Calculated properties

Within PBE, MgB2ZrO6 [R-3] ((0001) plane strained biaxially by -1.5%) is found to have a volume of 10.1 A^3/atom.

Ru3NiPt2Al6 [Cmmm] was studied in r2SCAN, where its volume equals 13.3 A^3/atom.

Within PBEsol, Mg2Cu4S3Te3 [P3m1] is found to have a volume of 22.4 A^3/atom.

Within r2SCAN+D3(BJ), hcp lanthanum (-2.4% [11-20] uniaxial strain) is found to have a volume of 36.2 A^3/atom. In experiments on unstrained La (Fm-3m), the volume is 37.03 Å³/atom (diffraction).